Simulation summary

Ba5Zr2P3 in P2/m, no. 10 | r2SCAN | average volume per atom 41.6 Å3/atom
TiTaO3 in P1 | r2SCAN+U | average volume per atom 11.7 Å3/atom
Cr8B in I4/mmm | r2SCAN | average volume per atom 12.6 Å3/atom
Ga5BiP4 in P1, no. 1 | r2SCAN+rVV10 | average volume per atom 21.4 Å3/atom
Cs3PrN2 in Cmcm, no. 63 | r2SCAN | average volume per atom 61.8 Å3/atom
ordered YIn0.25Al0.75 in P4/mmm, no. 123 | r2SCAN | average volume per atom 24.1 Å3/atom
ordered CaTe0.25Se0.75 in R-3m, no. 166 | r2SCAN+rVV10 | average volume per atom 27.2 Å3/atom
PO2 in R3m | r2SCAN+rVV10 | average volume per atom 14.2 Å3/atom
Mn3CuC in Pm-3m, no. 221 | r2SCAN | average volume per atom 12.3 Å3/atom
VMn3 in Immm, no. 71 | r2SCAN | average volume per atom 14.2 Å3/atom
Ta10Si3 in Fmmm, no spin | r2SCAN+rVV10 | average volume per atom 16.7 Å3/atom
Fe32AsSe8S23 in Cm | r2SCAN | average volume per atom 20.2 Å3/atom
silver gallium sulfide in P3m1, no. 156 | r2SCAN | average volume per atom 18.9 Å3/atom [experiment: AgGaS2 (I-42d): volume = 21.15 Å³/atom (diffraction)]
NdNi2SbO6 in P212121, no. 19 | r2SCAN+U+rVV10 | average volume per atom 11.7 Å3/atom
SrCaMnGeO6 in Pc | r2SCAN | average volume per atom 10.7 Å3/atom
CaNiN2 in Pm, no. 6 | r2SCAN | average volume per atom 14.9 Å3/atom
La4MgTi3O12 in P-1 | r2SCAN+U | average volume per atom 12.4 Å3/atom
Rh3F4 in R-3, no. 148 | r2SCAN | average volume per atom 13.8 Å3/atom
GeO2 in C2/m | r2SCAN | average volume per atom 12.3 Å3/atom [experiment: GeO2 (P42/mnm): volume = 9.26 Å³/atom (diffraction)]
SiTe2Se2 in R-3m, no. 166 | r2SCAN+rVV10 | average volume per atom 27.0 Å3/atom
Cd4Sb2O9 in P-3c1, no. 165 | r2SCAN | average volume per atom 13.1 Å3/atom
NiAl3Ge3 in Cmmm, no. 65 | r2SCAN | average volume per atom 18.7 Å3/atom
ordered Sc0.5Ga0.5N in Pmn21, no. 31 | r2SCAN | average volume per atom 11.6 Å3/atom
2H epsilon-gallium selenide | r2SCAN+rVV10 | average volume per atom 24.5 Å3/atom [experiment: volume = 24.14 Å³/atom (diffraction)]
cesium cyanide in R3m, no. 160 | SCAN | average volume per atom 25.0 Å3/atom
Li3Co2As2Cl in I4/mmm, no. 139, no spin | r2SCAN | average volume per atom 15.0 Å3/atom
K5Sr3Nb4Mo4O24 in C2, no. 5 | r2SCAN | average volume per atom 12.6 Å3/atom
zinc thioaluminate in Cm, no. 8 | r2SCAN | average volume per atom 23.2 Å3/atom [experiment: ZnAl2S4 (Fd-3m): volume = 17.88 Å³/atom (diffraction)]
MgNi2Bi in P-3 | r2SCAN+rVV10 | average volume per atom 17.5 Å3/atom
GaTaO2 in Cmcm | r2SCAN | average volume per atom 14.4 Å3/atom
Nb2MoO6 in P21/c, no. 14 | r2SCAN | average volume per atom 11.5 Å3/atom
Ni2InAlO5 in P21/m, no. 11 | r2SCAN+U | average volume per atom 10.6 Å3/atom